## In2PAs [P1]
HISS results
calculated widest gap near the Fermi level: 1.185 eV
calculated gap between filled and empty levels: 1.185 eV

## rhombohedral Al5As4Ga3P4 [R3m]
HSE06 results
calculated widest gap near the Fermi level: 1.748 eV
calculated gap between filled and empty levels: 1.748 eV

## orthorhombic ordered Cd0.75Zn0.25O [Pmn21], Ga_Cd (site 1 of 2), 1 in 12
HSE06 results
calculated widest gap near the Fermi level: 1.158 eV
calculated gap between filled and empty levels: 0.000 eV
experiment: undoped Cd0.75Zn0.25O (alloy, Fm-3m): optical gap = 2.8 eV

## orthorhombic C4FeK2O4 [Fddd]
HISS results
calculated widest gap near the Fermi level: 5.040 eV
calculated gap between filled and empty levels: 5.040 eV

## geikielite (MgO3Ti), Cu_Ti, 7.14% Cu
HSE06 results
remark: doubtful: the cells may be in different spin or electronic states, so their differences needn't come from the stated change
calculated widest gap near the Fermi level: 2.174 eV
calculated gap between filled and empty levels: 1.182 eV
largest spin moment on one atom: 0.521 μB
experiment: undoped MgO3Ti (R-3): band gap = 3.7 eV (298 K)

## hexagonal LaN3Zn3 [P63/mmc], neutral V_N (3-fold site), 42-atom cell
DD-RSH-CAM results
calculated widest gap near the Fermi level: 0.660 eV
calculated gap between filled and empty levels: 0.000 eV

## orthorhombic BBaF5 [Pmn21], Ge_B, 1 in 4
r2SCAN results
calculated widest gap near the Fermi level: 3.631 eV
calculated gap between filled and empty levels: 1.751 eV

## tetragonal zircon BiVO4 [I41/amd], Co substituting for Bi, 25% Co
HSE06 results
calculated widest gap near the Fermi level: 2.388 eV
calculated gap between filled and empty levels: 2.388 eV
net spin moment of the cell: 4 μB
largest spin moment on one atom: 3.026 μB

## tetragonal AgFPbSe [P4/nmm], neutral H_i, 32-atom cell
PBEsol results
calculated widest gap near the Fermi level: 0.981 eV
calculated gap between filled and empty levels: 0.000 eV

## Pb2SeTe [Pmmn], neutral F interstitial, 32-atom cell
r2SCAN results
calculated widest gap near the Fermi level: 0.487 eV
calculated gap between filled and empty levels: 0.000 eV
experiment: undoped PbSe0.5Te0.5 (alloy, Fm-3m): band gap = 0.3 eV (300 K, optical gap)

## orthorhombic BaS3Sr2 [Immm], Cl_S (site 1 of 2), 1 in 15
LDA results
calculated widest gap near the Fermi level: 2.217 eV
calculated gap between filled and empty levels: 0.000 eV

## triclinic Ca2Mn2O2SSe [P1], Al_Mn (9-fold site), 1 in 8
DD-RSH-CAM results
calculated widest gap near the Fermi level: 2.098 eV
calculated gap between filled and empty levels: 1.085 eV
net spin moment of the cell: 4 μB
largest spin moment on one atom: 4.308 μB

## rhombohedral Ga2In2S3Se [R3m], neutral S_In (site 2 of 2), 32-atom cell
r2SCAN50 results
remark: doubtful
calculated widest gap near the Fermi level: 3.383 eV

## hexagonal AlCrLa3S7 [P63], neutral La_i, 24-atom cell
HSE06 results
remark: doubtful: the moment doesn't fit the electron count, so bands are partly filled on this k-mesh
calculated widest gap near the Fermi level: 0.579 eV
calculated gap between filled and empty levels: 0.000 eV
net spin moment of the cell: 8 μB
largest spin moment on one atom: 4.004 μB

## monoclinic Cd4Mg4Se5Te3 [Pm]
HSE06 results
calculated widest gap near the Fermi level: 1.831 eV
calculated gap between filled and empty levels: 1.831 eV

## chalcopyrite AgInS2, Hf_In, 1 in 10
PBEsol results
calculated widest gap near the Fermi level: 0.451 eV
calculated gap between filled and empty levels: 0.000 eV
experiment: undoped AgInS2 (chalcopyrite, I-42d): band gap = 1.9 eV (direct, at unspecified low temperature, electroreflectance)

## ScSe2, sheet
HSE06 results
calculated widest gap near the Fermi level: 2.636 eV
calculated gap between filled and empty levels: 2.636 eV

## monoclinic Al4MgO7 [C2/c], neutral V_Mg, 48-atom cell
HSE06 results
calculated widest gap near the Fermi level: 4.068 eV
calculated gap between filled and empty levels: 1.524 eV
net spin moment of the cell: 2 μB
largest spin moment on one atom: 0.739 μB

## monoclinic AgCd2GaS2Se2 [Pm], neutral V_Cd (site 2 of 2), 32-atom cell
r2SCAN results
calculated widest gap near the Fermi level: 0.299 eV
calculated gap between filled and empty levels: 0.049 eV

## α-NbO2 [I41/a]
MN15-L results
calculated widest gap near the Fermi level: 0.825 eV
calculated gap between filled and empty levels: 0.825 eV
experiment: band gap = 0.88 eV

## rhombohedral HgS4Te2Zn5 [R3], neutral V_S (site 2 of 2), 24-atom cell
RS-DDH results
calculated widest gap near the Fermi level: 1.773 eV
calculated gap between filled and empty levels: 1.773 eV

## triclinic Ge3Se2Sn3Te4 [P1], neutral V_Te (site 3 of 4), 24-atom cell
HSE06 results
calculated widest gap near the Fermi level: 0.547 eV
calculated gap between filled and empty levels: 0.547 eV

## orthorhombic GeN4SnZn2 [Pmn21]
r2SCAN+D3(BJ)-ATM results
calculated widest gap near the Fermi level: 1.063 eV
calculated gap between filled and empty levels: 1.063 eV

## orthorhombic Cu2MgSe4Si [Pmn21], Sn_Se (site 1 of 3), 6.25% Sn
LDA results
calculated widest gap near the Fermi level: 0.233 eV
calculated gap between filled and empty levels: 0.233 eV